Calculated properties

compound	symmetry	lab value	theory	remark	result
CuGaCr4Te8	F-43m	-	r2SCAN meta-GGA	the magnetic order is undecided	max. atomic moment 3.14 μ_B; volume magnetization μ_0M 0.38 T; magnitude of the spin polarization at the Fermi level 34 %; ferromagnetic stabilization energy relative to the lowest competing magnetic order 2 meV per magnetic atom
yttrium zirconium nitride (Y2Zr2N3)	R-3m, No. 166	-	r2SCAN meta-GGA	the magnetic order is undecided	max. atomic moment 0.15 μ_B; volume magnetization μ_0M 0.11 T; magnitude of the spin polarization at the Fermi level 3 %; ferromagnetic stabilization energy relative to the lowest competing magnetic order 1 meV per magnetic atom
potassium sodium manganese oxide (KNaMnO2)	C2/c, No. 15	-	r²SCAN+U	-	max. atomic moment 3.92 μ_B; volume magnetization μ_0M 0.00 T; ferromagnetic stabilization energy relative to the lowest competing magnetic order -160 meV per magnetic atom
PuIn2Sb	P4/mmm	-	r2SCAN meta-GGA	-	max. atomic moment 5.31 μ_B; volume magnetization μ_0M 0.00 T; magnitude of the spin polarization at the Fermi level 0.00 %; ferromagnetic stabilization energy relative to the lowest competing magnetic order -113 meV per magnetic atom
HfFeGe	P-62m	-	r2SCAN meta-GGA	the magnetic order is undecided	max. atomic moment 2.30 μ_B; volume magnetization μ_0M 0.13 T; magnitude of the spin polarization at the Fermi level 17 %; ferromagnetic stabilization energy relative to the lowest competing magnetic order -72 meV per magnetic atom
Er-Mn-Sn compound ErMn6Sn6	P6/mmm, No. 191	ordered moment 8.9 μB (hexagonal MgFe6Ge6-type, for Er, 4.2 K, NMR), saturation moment per atom 0.3 μB (4.2 K, high-field free-powder magnetisation)	r2SCAN meta-GGA	4f moments left out	max. atomic moment 3.63 μ_B; volume magnetization μ_0M 0.00 T; magnitude of the spin polarization at the Fermi level 0.00 %; ferromagnetic stabilization energy relative to the lowest competing magnetic order -4 meV per magnetic atom
alpha-Sr2Cu(BO3)2	-	-	r²SCAN+U	the magnetic order is undecided	max. atomic moment 0.68 μ_B; volume magnetization μ_0M 0.09 T; ferromagnetic stabilization energy relative to the lowest competing magnetic order 0.0 meV per magnetic atom
MgMnFeTaO6	R3, No. 146	-	r²SCAN+U	-	max. atomic moment 4.16 μ_B; volume magnetization μ_0M 0.00 T; ferromagnetic stabilization energy relative to the lowest competing magnetic order -15 meV per magnetic atom